Within PET-OMAD-S (machine-learned potential), BaHfAg2Sb4 [P4mm] is found to have a lowest optical-branch frequency at the BZ center (negative for an imaginary mode) of 40.66 cm^-1. GaBN2 [P-62m] (at 2 GPa) was studied in r2SCAN+rVV10, where its volume strain εV equals -4.327 %. Within PBEsol, cubic perovskite KTaO3 is found to have an isotropic shear modulus μ (Hill approximation) of 128.9 GPa, a VRH Young's modulus of 319.4 GPa, a Poisson's ratio (Hill) of 0.239, a longitudinal sound velocity vl (polycrystalline) of 7.324 km s⁻¹, a speed of sound (shear waves, polycrystal) of 4.290 km s⁻¹ and an elastic-constant Debye temperature TD of 606.8 K. In experiments on KTaO3 (Pm-3m), the shear modulus is 124 GPa, the Young's modulus is 316 GPa, the Poisson's ratio is 0.27 and the Debye temperature is 594 K (cubic perovskite, from elastic constants, low-temperature limit). Within PBE, Zr2FeSe2S2 [Cm] (+1% biaxial strain in the (001) plane) is found to have a length of lattice vector a of 14.09 Å, a cell length b of 3.762 Å, a c-axis length of 6.457 Å, a D_calc of 5.027 g/cm^3, an average nearest-neighbor distance of 2.420 Å and a shortest Fe–neighbor distance in the first coordination shell of 2.236 Å. Au2In [P63/mmc] was studied in optB88-vdW, where its E_form equals -0.1 eV/atom. VReS4 [P-3m1] (+0.5% biaxial strain in the (0001) plane) was studied in PBE+D3(BJ), where its length of lattice vector a equals 3.149 Å, its c-axis length equals 23.05 Å, its D_calc equals 6.128 g/cm^3, its average nearest-neighbor distance equals 2.365 Å, its shortest Re–neighbor distance in the first coordination shell equals 2.385 Å and its maximum distance from Re to its first-shell neighbors equals 2.409 Å. 2H-SiC [P63mc] (-3% uniaxial strain along [1-100], other dimensions held) was studied in LDA, where its calculated energy gap equals 1.8 eV. Experimentally, unstrained SiC (2H, P63mc) has a band gap of 3.2 eV. CsKCl2 [R-3m] was studied in PBEsol, where its lowest optical-branch frequency at the BZ center (negative for an imaginary mode) equals 68.95 cm^-1, its relative permittivity εr (electronic contribution, averaged over directions) equals 2.472, its n_avg (long-wavelength limit, mean over directions) equals 1.572 and its linear birefringence (e-ray index minus o-ray index) equals 0.003. Within r2SCAN, Hf2SnSiO8 [I-4m2] is found to have a CBM effective mass of 0.59 m_0. ReSSe [P-3m1] (on the lattice of WSSe) was studied in optB88-vdW, where its calculated energy gap equals 0.0 eV. In the lab, unstrained ReSSe (alloy, P-1) shows an optical gap of 1.39 eV (exciton peak in optical absorption). Within MACE-MPA-0 (machine-learned potential), SmSbTe [P4/nmm] (+3% biaxial strain in the (110) plane) is found to have an energy difference ΔE with respect to the unstrained lattice of 20.83 meV/atom and a ⟨σ∥⟩ (tension positive) of 3.541 GPa. rock-salt AgBr [Fm-3m] (at 2 GPa) was studied in GFN1-xTB (tight binding), where its calculated energy gap equals 1.8 eV. In experiments on AgBr (Fm-3m) at ambient pressure, the band gap is 2.5 eV (powder, UV-vis diffuse reflectance). Within LDA, VWSe4 [P-6m2] is found to have a net magnetization of 0.0 μB/atom. Within GW (G0W0 from PBE), MgZnSSe [P3m1] (+3% biaxial strain in the (0001) plane) is found to have a calculated smallest direct gap of 2.656 eV. GaInAl2N4 [P2/m] was studied in GW (G0W0 from PBE), where its calculated smallest direct gap equals 2.720 eV. CdSnO2 [P4mm] was studied in PBE+D3(BJ), where its E_form equals -1.0 eV/atom. In2AlPSb2 [Imm2] was studied in MACE-MPA-0 (machine-learned potential), where its E_form equals -0.2 eV/atom. Within PBE, PbGeSTe [Pmmn] (on the lattice of PbSnSTe) is found to have an average nearest-neighbor distance of 2.892 Å and a mean Ge-site bond distance (CN = 6) of 3.039 Å. Within vdW-DF, LiAsCr4O8 [I-4m2] is found to have a largest on-site spin moment of 2.670 μ_B. La2CrNiO6 [R-3] was studied in PBEsol+U, where its net magnetization equals 0.4 μB/atom. Within PBE0@PBE, SiO2 [P6222] is found to have a calculated energy gap of 8.2 eV. Experimentally, SiO2 (phase not stated) has a band gap of 9.0 eV (indirect). W5S6Se4 [Cm] (-1.6% biaxial strain in the (001) plane) was studied in HSE06@PBE, where its calculated energy gap equals 1.4 eV. Within PBE+D3(BJ), Ga4Te2SeS [P3m1] (+2.4% biaxial strain in the (0001) plane, other dimensions held) (remark: without LO-TO splitting) is found to have an ω_max(Γ) of 285 cm^-1. Within PBE, SnGe9 [R3m] (-2.4% uniaxial strain along [1-100]) (remark: doubtful: the k-mesh, or the interpolation on it, may be too coarse) is found to have a density of states N(E) averaged over approximately EF ± 0.2 eV of 0.047 states/eV per atom.